DFT results

## Zn3SO2 (Cmc21)
AM05 results
remark: doubtful: it includes the strain energy of another functional's geometry
formation energy per atom: -1.14 eV per atom

## orthorhombic niobium sulfide Nb2S5 (Pmmn), freestanding sheet, 2 layers
vdW-DF2 results
theoretical Eg: 0.77 eV

## cubic potassium sodium aluminum fluoride K2NaAlF6 (Fm-3m)
r²SCAN results
volume per atom: 13.2 A^3/atom
experimental value: volume = 13.36 Å³/atom (diffraction)

## CuI-V, freestanding sheet, 2 layers
PBE+D3(BJ) results
CBM depth below vacuum: 2.85 eV
experimental value: CuI (F-43m): electron affinity = 3 eV

## monoclinic Cd2MgZnS3Te (Pm), Cd_Zn^×, 32-atom cell, from the pure elements
PBEsol results
defect formation enthalpy ΔHf: 0.38 eV

## HgZnTe2 (R3m), (11-20) surface, 6.7 Å film
PBEsol results
CBM depth below vacuum: 4.00 eV

## rhombohedral indium gallium selenide InGaSe2 (R3m), Vac_In^×, 28-atom cell, from the pure elements
PBE+D4 results
remark: doubtful: it includes the strain energy of another functional's geometry
defect formation enthalpy ΔHf: 2.98 eV

## RuCuAl4 (R-3m), (11-20) surface, 8.1 Å film
r²SCAN results
average distance from each atom to its closest neighbor: 2.452 Å
slab thickness d between the centres of the outermost atoms: 6.254 Å
minimum atomic pair distance r_min: 2.406 Å